First-principles data

In experiments on Lu1 O4 Ta1 (P2/c), the volume is 11.92 Å³/atom (diffraction). At the PBE level, tetragonal Lu1 O4 Ta1 in P-4m2 shows a mean atomic volume of 11.5 Å^3/atom.

At the MACE-MPA-0 (machine-learned potential) level, InGa3AlPAs4 in Cm shows a mean atomic volume of 24.1 Å^3/atom.

As measured, unstrained TaNO (P21/c) has a volume of 10.66 Å³/atom (diffraction). At the PET-MAD-S 1.6 (machine-learned potential) level, beta-TaNO (+0.75% [100] uniaxial strain) shows a mean atomic volume of 10.7 Å^3/atom.

Experiment gives Ti (Im-3m) a volume of 17.68 Å³/atom (298 K, diffraction). According to PBE, Ti in Im-3m has a mean atomic volume of 17.2 Å^3/atom.

According to PBE, tetragonal Ir1 Ni1 Si4 in P4/mmm has a mean atomic volume of 14.5 Å^3/atom.

According to PBEsol, orthorhombic In1 Li7 O4 in Pmmm has a mean atomic volume of 11.1 Å^3/atom.

At the PBE level, cubic Mn1 Zn4 in Im-3m (+2% [001] uniaxial strain) (remark: not the ground state) shows a mean atomic volume of 17.6 Å^3/atom.

At the PBEsol level, tetragonal Eu1 O4 Sr1 V1 in I4mm (+2% [100] uniaxial strain) shows a mean atomic volume of 12.8 Å^3/atom.

Measurements on Bi1 O4 Sb1 (C2/c) find a volume of 12.86 Å³/atom (293 K, diffraction). According to PBE, tetragonal Bi1 O4 Sb1 in P-4m2 has a mean atomic volume of 13.3 Å^3/atom.

Measurements on unstrained SiC (R3m) find a volume of 10.35 Å³/atom (diffraction). At the LAK level, 4H-SiC in P63mc (-2% uniaxial strain along [11-20]) shows a mean atomic volume of 10.2 Å^3/atom.

At the r²SCAN level, SnZnSe2 in R-3m shows a mean atomic volume of 22.8 Å^3/atom.

According to MACE-MPA-0 (machine-learned potential), orthorhombic C1 Hf1 N1 Ta1 in Pmm2 has a mean atomic volume of 11.8 Å^3/atom.

At the PBE level, PbCaRu2O6 in I-42m (-3% uniaxial strain along [100]) shows a mean atomic volume of 12.0 Å^3/atom.

According to Stillinger-Weber (force field), trigonal Cd3 S4 Se2 Zn3 in P3m1 has a mean atomic volume of 23.2 Å^3/atom.

At the rev-vdW-DF2 level, PtNiSTe in R3m shows a mean atomic volume of 19.6 Å^3/atom.

At the PBEsol level, trigonal Al1 As1 In2 Sb2 in P3m1 ((0001) in-plane biaxial strain of -0.8%) shows a mean atomic volume of 30.2 Å^3/atom.

According to PBE, Ag2Al3 in P-3m1 has a mean atomic volume of 18.2 Å^3/atom.

In the lab, ZnS (8-layer polytype, P63mc) shows a volume of 19.71 Å³/atom (diffraction). According to r²SCAN, 36R-ZnS in R3m has a mean atomic volume of 19.5 Å^3/atom.

As measured, BiFeO3 (R3c) has a volume of 12.47 Å³/atom (295 K, diffraction). At the MACE-MPA-0 (machine-learned potential) level, BiFeO3 in R3m (remark: not the ground state) shows a mean atomic volume of 13.7 Å^3/atom.

According to PBE, tetragonal Al1 Fe1 La2 O6 in P4/mmm has a mean atomic volume of 11.3 Å^3/atom.

According to PBEsol, rhombohedral Ag1 As1 Cl1 Ni1 in R3m ((0001) in-plane biaxial strain of +0.75%) has a mean atomic volume of 17.5 Å^3/atom.

According to rev-vdW-DF2, trigonal Ge2 Sb1 Sc1 Te5 in P3m1 ((0001) in-plane biaxial strain of +2.4%) has a mean atomic volume of 30.0 Å^3/atom.

At the MACE-MPA-0 (machine-learned potential) level, cubic ordered CaZr0.5Ti0.5O3 in Fm-3m shows a mean atomic volume of 13.0 Å^3/atom.

At the PBEsol level, SrAl2HfO6 in I-42m shows a mean atomic volume of 10.1 Å^3/atom.

According to PBE, tetragonal Co6 Fe1 Pt7 in P4/mmm ((001) in-plane biaxial strain of -1.5%) has a mean atomic volume of 13.4 Å^3/atom.

As measured, YB2 (P6/mmm) has a volume of 12.12 Å³/atom (diffraction). At the r²SCAN level, AlB2-type YB2 in P6/mmm shows a mean atomic volume of 12.1 Å^3/atom.

At the PBE level, GeSiO4 in Cmmm (at 6 GPa) shows a mean atomic volume of 8.7 Å^3/atom.

According to MACE-MPA-0 (machine-learned potential), tetragonal Ba2 O6 Pb1 Zr1 in P4/mmm has a mean atomic volume of 15.9 Å^3/atom.

Measurements on unstrained KNi2Se2 (I4/mmm) find a volume of 20.49 Å³/atom (300 K, diffraction). According to PET-OMat-S (machine-learned potential), KNi2Se2 in I4/mmm (+0.8% biaxial strain in the (001) plane) has a mean atomic volume of 20.5 Å^3/atom.

According to PET-MAD-S 1.6 (machine-learned potential), W2MoPd3Si3 in I4mm (remark: doubtful: it relaxed to a cell whose proportions differ from the given one's by over 8%) has a mean atomic volume of 14.2 Å^3/atom.

According to SevenNet-0 (machine-learned potential), orthorhombic ordered SrHf0.5Ti0.5O3 in Amm2 (-1% [010] uniaxial strain) has a mean atomic volume of 13.4 Å^3/atom.

At the MACE-MPA-0+D3(BJ) (machine-learned potential) level, hexagonal Bi1 Cl1 Te1 in P63mc (+0.75% [0001] uniaxial strain) shows a mean atomic volume of 32.7 Å^3/atom.